trigonal Pb3Mn2Ge4O14 [P321, #150] by PBE+U → highest spin moment of any atom 3.820 μ_B
CaCoCl5 [C2/c] by DFT (PBEsol) → highest spin moment of any atom 0.618 μ_B
trigonal Rb2Bi2Mn2O7 [P-3m1, #164] by r2SCAN meta-GGA → highest spin moment of any atom 3.730 μ_B
rhombohedral KNiP3O9 [R3, #146] by HSE06 hybrid DFT → highest spin moment of any atom 1.779 μ_B
CdI2-type FeI2 by rev-vdW-DF2 → highest spin moment of any atom 3.339 μ_B [observed: ordered moment = 3.7 μB (for Fe)]
VTe2, sheet, +0.75% uniaxial strain in its plane, at right angles to a shortest lattice vector by DFT (PBE) → highest spin moment of any atom 0.991 μ_B, strain-induced change in total energy 0.233 meV per atom, uniaxial stress (tension positive) 0.299 N/m
perovskite KNiF3, +3% biaxial strain parallel to (001) by HSE06 hybrid DFT → highest spin moment of any atom 1.753 μ_B [observed: unstrained KNiF3 (cubic, Pm-3m): ordered moment = 2.2 μB (for Ni, 4.2 K)]
monoclinic LiV6O15 [Cm, #8] by r2SCAN meta-GGA → highest spin moment of any atom 0.740 μ_B
KRuO4 [I41/a], +4.5% biaxial strain in the (110) plane by DFT (PBE) → highest spin moment of any atom 0.468 μ_B [observed: unstrained KRuO4 (I41/a): ordered moment = 0.57 μB (for Ru, 3.5 K, neutron powder diffraction)]
monoclinic ScAu2FeO4 [C2/m, #12], +0.5% biaxial strain parallel to (001) by PBE0 → highest spin moment of any atom 4.206 μ_B
triclinic K3Mn2F9 [P1, #1] by PBE+U → highest spin moment of any atom 3.810 μ_B
VOCl [P2/c] by rev-vdW-DF2 → highest spin moment of any atom 1.443 μ_B [observed: ordered moment = 1.3 μB (monoclinic low-temperature phase, P112/n, for V, 2 K, neutron powder diffraction)]
cubic Hf4Mn7Si6 [Im-3m, #229] by DFT (PBE) → highest spin moment of any atom 2.090 μ_B
orthorhombic Ca2Co3Si4 [Ibam, #72] by DFT (PBE) → highest spin moment of any atom 0.000 μ_B
monoclinic Nb3TiO8 [C2/m, #12], -1.5% biaxial strain parallel to (001) by DFT (PBE) (remark: doubtful) → highest spin moment of any atom 0.057 μ_B
rhombohedral AgCrSe2 [R3m, #160], FM ordering by DFT (PBEsol) → highest spin moment of any atom 2.925 μ_B [observed: AgCrSe2 (layered R3m, ordered Ag): ordered moment = 2.58 μB (for Cr, 1.5 K, neutron powder diffraction)]
Ba3NiRuO6 [C2/c] by r2SCAN meta-GGA → highest spin moment of any atom 1.590 μ_B
orthorhombic CoNiF4 [Cmmm, #65], (001) biaxial strain, ε_∥ = +3.6%, ε_⊥ = 0 by DFT (PBEsol) → highest spin moment of any atom 2.607 μ_B
rhombohedral EuPbS2 [R-3m, #166], (0001) biaxial strain, ε_∥ = -4.5%, ε_⊥ = 0 by DFT (PBE) → highest spin moment of any atom 6.564 μ_B, strain-induced change in total energy 44.53 meV per atom, average in-plane stress (tensile positive) -6.308 GPa
tetragonal La2CoAlO6 [P4/mmm, #123], -1% biaxial strain parallel to (100) by rSCAN → highest spin moment of any atom 1.857 μ_B
tetragonal GdVO4 [I41/amd, #141] by DFT (PBE) → highest spin moment of any atom 6.778 μ_B
Mn4HgO8 [C2/m], on the lattice of Mn4ZnO8 by DFT (PBE) → highest spin moment of any atom 3.265 μ_B
orthorhombic KFeTiF6 [Imma, #74] by r2SCAN meta-GGA → highest spin moment of any atom 3.720 μ_B
Sr2TiMoO6 [I4/m] by rSCAN (remark: doubtful) → highest spin moment of any atom 1.190 μ_B